Computed values

Fe3Co10Pd (P3m1)
functional: GGA-PBEsol
electronic DOS in a window of about ±0.4 eV centered on the Fermi energy: 1.192 states/eV per atom
electron spin polarization in an energy window around E_F: -36.20 %
largest single-site spin moment (m_max): 2.279 Bohr magnetons

orthorhombic AuFeGe2Pd2 (Pnma, no. 62)
functional: GGA-PBE
enthalpy of formation: -0.19 eV/atom

orthorhombic BaO6SrZr2 (Pmm2, no. 25), +3% uniaxial strain along [001]
functional: GGA-PBEsol
volume per atom: 14.6 Å³/atom

monoclinic As8GaSb7 (Pm, no. 6)
functional: PET-MAD-S 1.6 (machine-learned potential)
enthalpy of formation: 0.00 eV/atom

trigonal ordered ZnS0.5Se0.5 (P3m1, no. 156), -1.5% biaxial strain in the (0001) plane
functional: RPBE
volume per atom: 22.2 Å³/atom

trigonal ordered In0.5Al0.5N (P3m1, no. 156), +2% uniaxial strain along [0001]
functional: GGA-PBE
remark: without LO-TO splitting
ω_max(Γ): 669 1/cm

hexagonal tungsten(VI) oxide (P6/mmm, no. 191)
functional: r2SCAN meta-GGA
remark: doubtful: it includes the strain energy of another functional's geometry
ΔE relative to Pm-3m: 0.41 meV atom⁻¹

tetragonal BaCaO6Zr2 (P4/mmm, no. 123), started as P4/mmm (form 1)
functional: r2SCAN meta-GGA
computed lowest direct band-gap energy E_dir: 3.945 eV

monoclinic O6Si2Sn (C2, no. 5), -2.4% biaxial strain in the (001) plane, other dimensions held
functional: revTPSS
m_e*: 0.55 m₀

tetragonal BTO (BaTiO3) (P4mm, no. 99), on the lattice of PbTiO3
functional: revPBE+U
lowest Γ-point phonon frequency excluding acoustic modes (imaginary reported as negative): 144.8 1/cm
average electronic part of the relative permittivity: 4.752
n_avg (long-wavelength limit, mean over directions): 2.180
extraordinary minus ordinary refractive index: -0.116
measured: unstrained BaTiO3 (P4mm): refractive index = 2.365 (at 546 nm), size of the birefringence = 0.064 (single crystal, at 600 nm); unstrained BaTiO3 (tetragonal perovskite, P4mm): electronic permittivity = 5.3 (single crystal, ellipsometry)

cubic BaCaO6SbY (F-43m, no. 216)
functional: GGA-PBE
lattice parameter a: 8.392 Å
theoretical density: 5.440 g/cm³
average nearest-neighbor distance ⟨d_NN⟩: 2.209 Å

monoclinic ordered PdGe0.4Si0.6 (C2/m, no. 12)
functional: GGA-PBE
remark: doubtful: the average over energy may be far from the value at the Fermi level itself, and can even change the other way
electronic DOS in a window of about ±0.2 eV centered on the Fermi energy: 0.331 states/eV per atom

trigonal CoNiRu (P3m1, no. 156), +2% biaxial strain in the (0001) plane
functional: GGA-PBEsol
lattice parameter a: 2.608 Å
c: 6.043 Å
theoretical density: 10.20 g/cm³
average nearest-neighbor distance ⟨d_NN⟩: 2.482 Å
shortest Co–neighbor distance in the first coordination shell: 2.468 Å
maximum distance from Co to its first-shell neighbors: 2.608 Å

monoclinic CGeTe4 (C2, no. 5)
functional: GGA-PBE
shortest Ge–neighbor distance in the first coordination shell: 2.629 Å
maximum distance from Ge to its first-shell neighbors: 2.748 Å

tetragonal CuIr2 (P4/mmm, no. 123)
functional: GGA-PBEsol
B_0: 225 GPa

monoclinic GeSi7Sn4 (Cm, no. 8), +2% uniaxial strain along [010], other dimensions held
functional: GFN1-xTB (tight binding)
axial stress under uniaxial loading (tensile positive): 1.768 GPa

shandite Co3InS2Sn, +1.5% biaxial strain in the (11-20) plane
functional: rev-vdW-DF2
volume per atom: 16.2 Å³/atom

MgZnSSe (P3m1), +1% biaxial strain in the (0001) plane
functional: GGA-PBE
strain energy per atom: 1.296 meV atom⁻¹
average in-plane stress (σ_xx + σ_yy)/2 (tensile > 0): 0.964 GPa

spinel CuNi2S4
functional: GGA-PBE
volume per atom: 15.8 Å³/atom

half-Heusler TiNiSn (F-43m), +0.75% biaxial strain in the (001) plane
functional: GGA-PBE
remark: without LO-TO splitting
ω_max(Γ): 240 1/cm
measured: unstrained TiNiSn (F-43m): highest zone-centre phonon = 255 cm⁻¹ (Raman spectroscopy)

Mg2SnGeO6 (R3)
functional: rigid-ion Morse (force field)
C44: 57.73 GPa
Poisson's ratio from the Hill-averaged bulk and shear moduli: 0.294
longitudinal acoustic velocity (polycrystalline average): 7.187 km s⁻¹
polycrystalline shear wave velocity: 3.884 km s⁻¹
elastic-constant Debye temperature T_D: 586.5 K

orthorhombic BiLiSe6Zr2 (Pmm2, no. 25), at 2 GPa
functional: DFT-LDA
remark: doubtful: the gap is so narrow that the bands may be inverted
m_e*: 0.44 m₀

Mo2S3Se (P-3m1), +3% biaxial strain in the (0001) plane
functional: MACE-MPA-0+D3(BJ) (machine-learned potential)
volume per atom: 19.2 Å³/atom

cubic BK2O4Sc (F-43m, no. 216)
functional: r2SCAN+SOC
volume per atom: 15.1 Å³/atom

hexagonal Fe3Li2O8Te (P63mc, no. 186), +4.5% biaxial strain in the (0001) plane
functional: MACE-MPA-0 (machine-learned potential)
strain energy per atom: 28.04 meV atom⁻¹
average in-plane stress (σ_xx + σ_yy)/2 (tensile > 0): 8.564 GPa

monoclinic ordered InAs0.625Sb0.375 (Cm, no. 8)
functional: GGA-PBE
theoretical density: 5.405 g/cm³
average nearest-neighbor distance ⟨d_NN⟩: 2.705 Å
lattice parameter a: 14.87 Å
cell length b: 4.485 Å
c: 15.52 Å
conventional unit cell angle β: 100.1 deg

orthorhombic tungsten(VI) dichloride dioxide (WO2Cl2) (Pmc21, no. 26), -2% uniaxial strain along [100]
functional: rev-vdW-DF2
remark: doubtful
m_e*: 0.66 m₀

trigonal ordered Cd0.25Zn0.75S (P3m1, no. 156)
functional: GGA-PBEsol
enthalpy of formation: -0.74 eV/atom

monoclinic Ge2Ni3PdSi2 (Pm, no. 6)
functional: GGA-PBE
lattice parameter a: 5.574 Å
cell length b: 3.323 Å
c: 5.921 Å
theoretical density: 7.328 g/cm³
average nearest-neighbor distance ⟨d_NN⟩: 2.369 Å
conventional unit cell angle β: 90.08 deg

AlGaSe3 (R32)
functional: DFT-LDA
enthalpy of formation: -0.68 eV/atom

orthorhombic Al8CaEu (Cmmm, no. 65)
functional: PET-OMat-S (machine-learned potential)
lowest Γ-point phonon frequency excluding acoustic modes (imaginary reported as negative): 70.86 1/cm

hexagonal cobalt disilicide (CoSi2) (P6/mmm, no. 191)
functional: SCAN
remark: doubtful: it includes the strain energy of another functional's geometry
energy relative to the fluorite phase: 895.0 meV atom⁻¹